When dizirconium carbide [R-3m] is calculated with DFT (LDA), the volume is 16.3 Å³/atom.
When CuIrSc2 [Fm-3m] ((110)-plane biaxial strain: +2.4%) is calculated with DFT-r2SCAN, the volume is 17.1 Å³/atom.
We ran HSEsol on MgHgSn2P4 [I-4] and found that its volume is 24.5 Å³/atom.
We ran DFT-PBEsol on NaGaO2 [R3m] and found that its volume is 10.5 Å³/atom. Measurements on NaGaO2 (Pna21) find a volume of 13.12 Å³/atom (diffraction).
We ran DFT-PBEsol on PdTaGeSi [Pmn2_1] and found that its volume is 15.7 Å³/atom.
We ran PBEsol+D3(BJ) on ordered AlAs0.5Sb0.5 [P-4m2] ([110] axis strained uniaxially by -1.5%) and found that its volume is 25.1 Å³/atom.
We ran DFT-HSE06 on PtRuO4 [Cmmm] ((001)-plane biaxial strain: +2.4%) and found that its volume is 10.8 Å³/atom.
When Al2ScB6 [P6/mmm] is calculated with rSCAN, the volume is 8.9 Å³/atom.